Pt3Ta (Pm-3m) was studied in PET-OMat-S (machine-learned potential), where its lowest optical phonon at the zone centre (negative if imaginary) equals 94.44 cm⁻¹.

Within MACE-MPA-0 (machine-learned potential), Pt4Cu (Fmmm) is found to have a volume of 15 Å³ per atom.

ZrRuTe (F-43m) (+1.6% uniaxial strain along [111]) was studied in DSH, where its calculated smallest direct gap equals 1.428 eV.

Within DFT-PBEsol, MnPd2In (Fm-3m) (+1.5% biaxial strain in the (001) plane) is found to have a lowest optical phonon at the zone centre (negative if imaginary) of 114.8 cm⁻¹.

γ-InSe (R3m) (pressurized to 3 GPa) was studied in r²SCAN+D3(BJ), where its change in volume equals -8.085 %.

Within TM, ZrCo2Si2 (Fmmm) is found to have a calculated band gap of 0.0 eV.

Within AM05, PtFe (Amm2) is found to have a density of states within about 0.2 eV of the Fermi level of 0.872 states/eV per atom, a spin polarisation near the Fermi level of -61.26 % and a largest spin moment on one atom of 2.936 μB. Experiment gives PtFe (P4/mmm) an ordered moment of 2.8 μB (for Fe).

Within SevenNet-l3i5 (machine-learned potential), BiTiLaO6 (P312) is found to have a volume of 15 Å³ per atom.

Ca3PBr3 (Pm-3m) (constrained to the Ca3AsBr3 lattice) was studied in DFT-r2SCAN, where its calculated band gap equals 2.1 eV.

Within DFT-PBEsol, RuCu2Al (F-43m) is found to have a volume of 12 Å³ per atom.

Cd2RaP2 (P-3m1) was studied in DFT-PBEsol (remark: without LO-TO splitting), where its top optical phonon equals 258 cm⁻¹.

Within DFT-PBEsol, InMoTiC (P-6m2) is found to have a volume of 14 Å³ per atom.

Within WC, Al2CuRu (Cmme) (remark: doubtful: it includes the strain energy of another functional's geometry) is found to have an energy of formation of -0.5 eV per atom.

Within DFT-PBEsol, SnHfMg4O8 (F-43m) (remark: doubtful) is found to have a hole mass (harmonic mean over directions) of 1.013 m_e.

HfZr3Nb4N4 (I4mm) was studied in r²SCAN+SOC, where its density of states within about 0.4 eV of the Fermi level equals 0.462 states/eV per atom.

AuPdRhZr (Pmmm) (uniaxial strain ε = +1.6% along [010]) was studied in PET-MAD-S 1.6 (machine-learned potential) (remark: without LO-TO splitting), where its top optical phonon equals 189 cm⁻¹.